DFT results

With r²SCAN+U, we obtain for trigonal BiMnTaO6 (space group P312, #149) a largest atomic moment of 2.63 μB, a magnetisation of 0.00 T and a lead of parallel spins over the best other order of -2.6 meV per magnetic atom.
With r²SCAN+U, we obtain for tetragonal Sr2CrRuO6 (space group P4/mcc, #124) a largest atomic moment of 2.25 μB, a magnetisation of 0.00 T and a lead of parallel spins over the best other order of -213 meV per magnetic atom.
With r²SCAN, we obtain for tetragonal Fe2ReO6 (space group P4_2/mnm, #136) a largest atomic moment of 3.75 μB, a magnetisation of 0.00 T and a lead of parallel spins over the best other order of -100 meV per magnetic atom.
Calculations on rhombohedral KMnCl4 (space group R-3, #148) with r²SCAN+U yield a largest atomic moment of 3.78 μB, a magnetisation of 0.28 T and a lead of parallel spins over the best other order of 23 meV per magnetic atom.
Calculations on orthorhombic Mn3Pd5 (space group Cmmm, #65) with GGA-PBE yield a largest atomic moment of 3.88 μB, a magnetisation of 0.40 T, a size of the spin polarisation at Fermi level of 17 % and a lead of parallel spins over the best other order of -131 meV per magnetic atom. Measurements on Mn3Pd5 (Cmmm) find an ordered moment of 3.4 μB (orthorhombic, powder, for Mn, other of two inequivalent Mn sites, neutron diffraction).
Calculations on trigonal ScCrBr6 (space group P-31c, #163) with r²SCAN+rVV10 yield a largest atomic moment of 2.84 μB, a magnetisation of 0.00 T and a lead of parallel spins over the best other order of -1 meV per magnetic atom.
With r²SCAN+U+rVV10, we obtain for cubic CsFeGeO4 (space group F-43m, #216) a largest atomic moment of 3.81 μB, a magnetisation of 0.00 T and a lead of parallel spins over the best other order of -26.6 meV per magnetic atom.
With r²SCAN, we obtain for hexagonal Ce3Cu3Ge2Si (space group P-62m, #189) a largest atomic moment of 0.92 μB and a size of the spin polarisation at Fermi level of 79 %.
With r²SCAN+U, we obtain for tetragonal Be3CoO4 (space group I-42m, #121) a largest atomic moment of 2.42 μB, a magnetisation of 0.00 T and a lead of parallel spins over the best other order of -4 meV per magnetic atom.
Calculations on cubic ZrTiF6 (space group Fm-3m, #225) with r²SCAN yield a largest atomic moment of 1.28 μB, a magnetisation of 0.00 T and a lead of parallel spins over the best other order of -5 meV per magnetic atom.
Calculations on tetragonal Li4IrO4 (space group I4/m, #87) with r²SCAN yield a largest atomic moment of 1.27 μB, a magnetisation of 0.00 T and a lead of parallel spins over the best other order of -9 meV per magnetic atom.
With r²SCAN, we obtain for tetragonal Na2EuSiO4 (space group I-42m, #121) a largest atomic moment of 6.84 μB, a magnetisation of 0.79 T and a lead of parallel spins over the best other order of 1 meV per magnetic atom.
Calculations on hexagonal KVF3 (space group P6_3/mmc, #194) with r²SCAN yield a largest atomic moment of 2.13 μB, a magnetisation of 0.00 T and a lead of parallel spins over the best other order of -180 meV per magnetic atom.
With r²SCAN+rVV10, we obtain for Rb5Sc3Mo2S10 (space group C2/m) a largest atomic moment of 1.73 μB and a magnetisation of 0.00 T.
Calculations on tetragonal Fe3Co3Si2 (space group P-4m2, #115) with r²SCAN+rVV10 yield a largest atomic moment of 2.92 μB, a magnetisation of 1.49 T, a size of the spin polarisation at Fermi level of 89 % and a lead of parallel spins over the best other order of 242 meV per magnetic atom. As measured, Fe1.5Co1.5Si (alloy, Fm-3m) has a saturation moment per atom of 1.405 μB (1.8 K, SQUID magnetometry).
With r²SCAN, we obtain for SrMn3O4 (space group I-42m) a largest atomic moment of 3.93 μB, a magnetisation of 0.00 T and a lead of parallel spins over the best other order of -167 meV per magnetic atom.
With r²SCAN, we obtain for rhombohedral Ba2MnFeO6 (space group R-3m, #166) a largest atomic moment of 3.82 μB, a magnetisation of 0.00 T and a lead of parallel spins over the best other order of -30 meV per magnetic atom.
Calculations on tetragonal CeAl2PuO6 (space group I-42m, #121) with r²SCAN+U yield a largest atomic moment of 4.53 μB, a magnetisation of 0.66 T and a lead of parallel spins over the best other order of 1 meV per magnetic atom.
With r²SCAN, we obtain for monoclinic K2CoCrS4 (space group C2, #5) (remark: the magnetic order is undecided) a largest atomic moment of 2.13 μB, a magnetisation of 0.00 T and a lead of parallel spins over the best other order of -103 meV per magnetic atom.
Calculations on tetragonal Sr2CoO2Cl2 (space group I4/mmm, #139) with r²SCAN+U+rVV10 yield a largest atomic moment of 2.48 μB, a magnetisation of 0.00 T and a lead of parallel spins over the best other order of -103 meV per magnetic atom.
With r²SCAN, we obtain for Li3Sc3Nb2C4 (space group P-3m1) a largest atomic moment of 0.12 μB, a magnetisation of 0.06 T and a size of the spin polarisation at Fermi level of 2 %.
With r²SCAN, we obtain for monoclinic Rb2NaOsO6 (space group Cc, #9) (remark: the magnetic order is undecided) a largest atomic moment of 0.80 μB, a magnetisation of 0.08 T and a lead of parallel spins over the best other order of 0.0 meV per magnetic atom.
Calculations on monoclinic MnCrSe2 (space group C2/m, #12) with r²SCAN yield a largest atomic moment of 4.35 μB, a magnetisation of 0.00 T and a lead of parallel spins over the best other order of -112 meV per magnetic atom.
With r²SCAN+rVV10, we obtain for triclinic CuS2Br6 (space group P-1, #2) a largest atomic moment of 0.39 μB, a magnetisation of 0.00 T and a lead of parallel spins over the best other order of -16 meV per magnetic atom.
Calculations on trigonal U10C2S3 (space group P-3m1, #164) with r²SCAN (remark: the magnetic order is undecided) yield a largest atomic moment of 0.19 μB, a magnetisation of 0.05 T, a size of the spin polarisation at Fermi level of 5 % and a lead of parallel spins over the best other order of 1 meV per magnetic atom.
With GGA-PBE, we obtain for rhombohedral MgFe6Ge4 (space group R-3m, #166) a largest atomic moment of 1.96 μB, a magnetisation of 0.00 T, a size of the spin polarisation at Fermi level of 0.0 % and a lead of parallel spins over the best other order of -34 meV per magnetic atom.
Calculations on cubic Cs2MoBr6 (space group Fm-3m, #225) with r²SCAN+U (remark: the magnetic order is undecided) yield a largest atomic moment of 1.62 μB, a magnetisation of 0.07 T and a lead of parallel spins over the best other order of 0.0 meV per magnetic atom.
With r²SCAN, we obtain for brannerite-type CuV2O6 (space group C2/m, #12) a largest atomic moment of 0.66 μB, a magnetisation of 0.00 T and a lead of parallel spins over the best other order of -4 meV per magnetic atom. As measured, CuV2O6 (triclinic, P-1) has an ordered moment of 0.7 μB (for Cu, 0 K, powder neutron diffraction with NMR extrapolation).
With r²SCAN+rVV10, we obtain for SrMn2As2 (space group I4/mmm) a largest atomic moment of 3.85 μB, a magnetisation of 0.00 T and a lead of parallel spins over the best other order of -444 meV per magnetic atom. Experiment gives SrMn2As2 (trigonal CaAl2Si2-type, P-3m1) an ordered moment of 3.6 μB (for Mn, neutron diffraction).
Calculations on TlReF6 (space group R-3m) with r²SCAN (remark: the magnetic order is undecided) yield a largest atomic moment of 0.91 μB, a magnetisation of 0.18 T and a lead of parallel spins over the best other order of 0.0 meV per magnetic atom.
With r²SCAN, we obtain for KTiS2 (space group R-3m) a largest atomic moment of 0.78 μB, a magnetisation of 0.00 T, a size of the spin polarisation at Fermi level of 0.0 % and a lead of parallel spins over the best other order of -0.6 meV per magnetic atom.
Calculations on monoclinic La2CuTiO6 (space group P2/m, #10) with r²SCAN+U yield a largest atomic moment of 0.59 μB, a magnetisation of 0.00 T and a lead of parallel spins over the best other order of -129 meV per magnetic atom.